1. AgCuZnSiS<sub>4</sub> [I-4, no. 82]: r2SCAN volume 19.3 Å³/atom
2. Kr [Fm-3m]: PBEsol mean electron effective mass 0.53 m_e; vs experiment: Kr (solid, Fm-3m): electron mass 0.5 m_e (from Wannier series of methyl iodide impurity, impurity absorption spectra)
3. Ga<sub>3</sub>BP<sub>4</sub> [I-42m, no. 121], I-42m-ordered: PET-OMAD-S (machine-learned potential) formation energy -0.32 eV/atom
4. Hf<sub>2</sub>TiNiSi<sub>4</sub> [Pmm2, no. 25]: PET-OMat-S (machine-learned potential) volume 15.6 Å³/atom
5. Cs2Ba2PAs [P4mm]: MACE-MPA-0 (machine-learned potential) lowest optical phonon at the zone centre (negative if imaginary) 35.30 cm⁻¹
6. tetragonal rutile SnO<sub>2</sub>, -0.8% [110] uniaxial strain: r2SCAN volume 12.0 Å³/atom; vs experiment: unstrained SnO2 (P42/mnm): volume 11.92 Å³/atom (diffraction)
7. Sr<sub>2</sub>RuS<sub>4</sub> [I4/mmm, no. 139], at 4 GPa: PBEsol volume 21.0 Å³/atom
8. Si4NbC3N2 [R-3m]: PBEsol volume 8.9 Å³/atom
9. MgGa<sub>2</sub>Se<sub>3</sub>Te [C2, no. 5]: PBEsol volume 26.6 Å³/atom
10. Mn<sub>2</sub>FeNi<sub>6</sub> [C2/m, no. 12]: PBEsol density of states within about 0.2 eV of the Fermi level 1.409 states/eV per atom, spin polarisation near the Fermi level 8.40 %, largest spin moment on one atom 2.693 μB
11. CeZnMg [P6<sub>3</sub>/mmc, no. 194]: SevenNet-l3i5 (machine-learned potential) bulk modulus 42 GPa
12. Sc<sub>4</sub>ZrFe<sub>5</sub> [P4/mmm, no. 123]: r2SCAN (remark: doubtful: the cell's symmetry or starting geometry may have kept it from a lower structure) lattice constant a 3.228 Å, lattice constant c 16.36 Å, density 5.362 g/cm³, mean distance to the nearest neighbour 2.791 Å, shortest distance from Sc to its first shell of neighbours 2.788 Å, longest distance from Sc to its first shell of neighbours 2.850 Å
13. Sr<sub>6</sub>SnSiNF [F-43m, no. 216]: PET-MAD-S 1.6 (machine-learned potential) volume 27.6 Å³/atom
14. Fe<sub>2</sub>Pt<sub>3</sub>Ni<sub>2</sub> [Cm, no. 8], -3% (010) biaxial strain: PET-OMat-S (machine-learned potential) volume 12.6 Å³/atom
15. CrAsSiO [Pmma, no. 51]: SOGGA11 density of states within about 0.2 eV of the Fermi level 0.470 states/eV per atom, spin polarisation near the Fermi level 14.86 %, largest spin moment on one atom 2.446 μB
16. MgCdGe2P3As [P1]: r2SCAN formation energy -0.27 eV/atom